{"formula": "monoclinic NdInVN3", "sg": "#14", "xc": "r2SCAN", "cell volume per atom [Å^3/atom]": 14.8}
{"formula": "Zr2WSe7", "sg": "P-3m1", "xc": "r²SCAN+rVV10", "cell volume per atom [Å^3/atom]": 25.0}
{"formula": "L12 TaCo3", "xc": "r2SCAN", "cell volume per atom [Å^3/atom]": 11.8, "lab value": "volume 12.36 Å³/atom (diffraction)"}
{"formula": "triclinic Ba2MnAlN3", "sg": "#2", "xc": "r2SCAN", "cell volume per atom [Å^3/atom]": 16.9}